Task: estimate the rev-vdW-DF2 result for SnGeSe2 [Pmc21].
Answer: cell volume per atom 25.3 Å³/atom

Task: estimate the PET-OMat-S (machine-learned potential) result for Al3In2BN6 [P1].
Answer: cell volume per atom 11.1 Å³/atom

Q: What does DFT (PBEsol) give for Hg2SSe [P3m1]?
A: The cell volume per atom is 27.1 Å³/atom.

When InCuSe2 (I-42d) is measured, the volume is 24.26 Å³/atom (diffraction).
Q: What does DFT (PBEsol) give for chalcopyrite InCuSe2?
A: The cell volume per atom is 24.0 Å³/atom.